Computed values

- zinc aluminate spinel, -2.4% (001) biaxial strain: DFT-PBEsol CBM effective mass 0.35 m₀
- SnGeO4 (Cmmm), -0.75% biaxial strain in the (001) plane: rigid-ion Morse (force field) E(ε) − E(0) 1.808 meV/atom, average in-plane stress (tensile positive) -3.671 GPa
- orthorhombic SnSiO4 (Cmmm), +0.8% (001) biaxial strain: DFT-PBEsol length of lattice vector a 6.329 angstrom, unit-cell parameter b 6.487 angstrom, c-axis lattice parameter 2.941 angstrom, crystallographic density Dx 5.798 g cm⁻³, ⟨dNN⟩ 1.851 angstrom, shortest O–neighbor distance in the first coordination shell 1.785 angstrom
- hexagonal W2MoReS8 (P-6m2), at 0.5 GPa: r2SCAN+D3(BJ) change in cell volume -1.087 %
- Tl2KVF6 (Fm-3m): DFT-PBEsol theoretical VBM–CBM gap 0.00 eV
- cubic GaRu2Al (Fm-3m), with the lattice vectors of GaNi2Al: DFT (LDA) density of states N(E) averaged over approximately EF ± 0.2 eV 0.656 states/eV per atom, mean magnitude of the group velocity on the Fermi surface 5.960 10⁵ m/s
- potassium magnesium trifluoride fluoroperovskite: DFT (r2SCAN) average volume per atom 12.6 Å³ per atom; vs measured: volume 12.67 Å³/atom (diffraction)
- BC8 elemental silicon: PET-OMat-S (machine-learned potential) calculated Vickers hardness (empirical relation) 7.691 GPa, vL (polycrystal) 7.706 km s⁻¹, transverse acoustic velocity vT in polycrystalline form 4.485 km s⁻¹, Debye temperature ΘD from the average sound velocity 560.9 K; vs measured: Debye temperature 517 K (polycrystal, calorimetric, low-temperature heat capacity); Si (Fd-3m): transverse speed of sound 5.4 km/s; Si (amorphous): Knoop hardness 11.6 GPa; Si (diamond structure, Fd-3m): longitudinal speed of sound 8433 m/s
- rhombohedral Cs6OBr4 (R-3c), -2.25% (10-10) biaxial strain: SCAN (remark: doubtful) hole effective mass mh* harmonically averaged over directions 7.263 m₀
- trigonal In4Se3S (P3m1): PET-OMat-S+D3(BJ) (machine-learned potential) incompressibility 27 GPa
- tetragonal TaNbGa6 (P4/mmm): DFT-PBEsol (remark: without LO-TO splitting) ω_max(Γ) 248 cm⁻¹
- In4PAs3 (Cmm2), +3.6% biaxial strain in the (100) plane: PET-OMAD-S+D3(BJ) (machine-learned potential) E(ε) − E(0) 23.30 meV/atom, average in-plane stress (tensile positive) 3.775 GPa
- In2SbAsSe3Te3, sheet: HSEsol theoretical min. direct gap 1.246 eV
- B2 caesium bromide, at 2 GPa: PBE+D3(BJ) CBM effective mass 0.52 m₀
- TiO2 (P3221), -0.8% biaxial strain in the (0001) plane: PW91 (remark: without LO-TO splitting) ω_max(Γ) 970 cm⁻¹; vs measured: unstrained TiO2 (P42/mnm): highest zone-centre phonon 828 cm⁻¹ (300 K, polarised Raman)
- WSeTe, sheet, +4.5% biaxial strain in its plane: DFT (r2SCAN) E(ε) − E(0) 51.89 meV/atom, average in-plane stress σ2D (+ tensile, − compressive) 4.994 N/m